Calculated properties

Li2O [Fm-3m] by r2SCAN+D3(BJ)-ATM → volume 8 Å³/atom; vs measured: volume 8.22 Å³/atom (diffraction)
CuGeSiP3 [Cm] by r²SCAN → volume 18 Å³/atom
BaMg [P4/mmm] by r²SCAN → volume 42 Å³/atom
rhombohedral ScAlInGaO6 [R3] by SevenNet-0 (machine-learned potential) → volume 11 Å³/atom
tetragonal HfAg4 [I4/mmm] by r²SCAN → volume 18 Å³/atom
tetragonal Nb5Mo [P4/mmm] by MACE-MPA-0 (machine-learned potential) → volume 18 Å³/atom
trigonal HfTaNb [P3m1] by PET-OMAD-S (machine-learned potential) → volume 19 Å³/atom
La8Bi2Sb3AsTe2 [P-1] by PBEsol → volume 33 Å³/atom
monoclinic V4Cr5 [C2/m] by SevenNet-l3i5 (machine-learned potential) → volume 12 Å³/atom
hexagonal BaAuSn [P63/mmc] by r²SCAN → volume 32 Å³/atom
rhombohedral Mg2SeI2 [R-3m] by HSE06+D3 → volume 28 Å³/atom
tetragonal ordered W0.5Mo0.5Pt2 [P4/mmm] by r²SCAN → volume 15 Å³/atom
cubic ZrAg2In [Fm-3m] by r²SCAN → volume 19 Å³/atom
tetragonal Ti3MnPd4 [P4/mmm] by PBEsol → volume 14 Å³/atom
triclinic Zn4In4GaGe3 [P1] by HSE06 → volume 20 Å³/atom
La3ScH4I8 [Imm2] by HSE06+D3 → volume 29 Å³/atom
C14 Laves phase URe2 by r²SCAN → volume 18 Å³/atom; vs measured: volume 18.24 Å³/atom (diffraction)
orthorhombic CoPt2Ni [Pmm2] by PET-OMat-S (machine-learned potential) → volume 13 Å³/atom
hcp ruthenium by PBEsol → volume 13 Å³/atom; vs measured: volume 13.55 Å³/atom (diffraction)
monoclinic BaSrIrGa [Cm] by r²SCAN → volume 35 Å³/atom
RuNi2Cu [P4/mmm] by PBEsol → volume 11 Å³/atom
Ca3AuIn3Ge2 [P-62m] by PET-OMat-S (machine-learned potential) → volume 24 Å³/atom
RuCo2Rh3Al6 [Pmm2] by MACE-MPA-0 (machine-learned potential) → volume 13 Å³/atom
rhombohedral Ba2CaAu [R3m] by PBEsol → volume 45 Å³/atom
monoclinic Ta4CrRh [P2/m] by PBEsol → volume 16 Å³/atom
triclinic ordered Sr0.5Ca0.5Ge2O5 [P1] by r²SCAN (remark: doubtful) → volume 12 Å³/atom
tetragonal Co2Pt3Cu [P4/mmm] by PBEsol → volume 13 Å³/atom
rhombohedral ordered In0.75Al0.25P [R-3m] by r²SCAN → volume 20 Å³/atom
Ce2YCd9 [Immm] by PET-OMat-S (machine-learned potential) → volume 24 Å³/atom
orthorhombic BaSrCu3O5 [Amm2] by SevenNet-0 (machine-learned potential) → volume 15 Å³/atom
monoclinic Nb4Co3RuAl2 [C2] by HSE06 → volume 15 Å³/atom
tetragonal Ta3Si4 [I4/mmm] by MACE-MPA-0 (machine-learned potential) → volume 15 Å³/atom